orthorhombic platinum monogermanide (010), 5.5 Å thick film / PET-OMat-S (machine-learned potential) / specific surface energy: 1.02 J m⁻²
Sr3SeTe2 (P-6m2), neutral Sr vacancy (next to 6 Te), 24-atom cell / HSE03 / theoretical width of the largest electronic gap close to EF: 2.197 eV / theoretical E_gap (HOMO-LUMO): 0.000 eV / total spin magnetic moment of the cell: 2 μB / maximum local spin moment: 0.182 μB
spinel nickel cobalt sulfide / DFT (LDA) / N(E) within ~0.4 eV of EF: 0.489 states/eV per atom
Ge1 S1 Se1, neutral point defect S_Se in a sheet, 36-atom cell, chemical potentials of the pure elements / PW91 (remark: doubtful: it includes the strain energy of another functional's geometry) / E_f: -0.21 eV
WMoGeSi3 (Amm2), (010) surface, 6.8 Å film / r2SCAN+rVV10 / WF: 4.36 eV
Bi1 C2 Nb1 (R3m), freestanding sheet, 4 ML / PBE+D3(BJ) / energy of cleavage: 0.62 J m⁻²
ordered SrHf0.5Zr0.5O3 (100) (I4/m), 8.6 Å thick film / optB88-vdW / valence band maximum below the vacuum level: 5.87 eV
ordered Ga0.2Al0.8Sb (Cm) / DFT-r2SCAN / unit-cell parameter a: 7.559 Å / unit-cell parameter b: 21.84 Å / c: 4.365 Å
Fe4HfMnO8 (F-43m) / DFT-PBE (remark: not the ground state) / N(E) within ~0.4 eV of EF: 0.759 states/eV per atom / spin polarization around the Fermi energy: -39.19 % / maximum local spin moment: 4.068 μB
LiAsSe2 (Cc), (010) surface, 5.4 Å film / DFT-PBEsol / electron affinity χ: 4.41 eV
indium arsenide, film with its surfaces parallel to the (110) planes, approx. thickness 9 Å, Sb instead of the outermost As / RPBE+D3(BJ) / electron affinity χ: 3.66 eV
InAlPAs (R3m), (11-20) surface, 6.1 Å film / DFT-PBE / valence band maximum below the vacuum level: 5.16 eV
mercury sulfide (P3_221), point defect Bi_S, 1 in every 12 substituted / DFT-PBE / energy of substitution: 1.26 eV
stetindite (cerium(IV) silicate) / DFT-PBE / unit-cell parameter a: 7.054 Å / c: 6.277 Å / crystal density: 4.937 g/cm3 / ⟨dNN⟩: 1.761 Å / average distance d_avg from Si to the 4 nearest atoms: 1.649 Å [observed: a = 6.944, c = 6.199 Å (295 K, synchrotron powder XRD)]
C1 Hf1 N1 W1 (P3m1), neutral point defect H_i, 36-atom cell, chemical potentials of the pure elements / PET-OMAD-S (machine-learned potential) / E_f: -0.03 eV
SiGe3 (P-4m2) / DFT-HSE06 / theoretical bandgap energy: 0.94 eV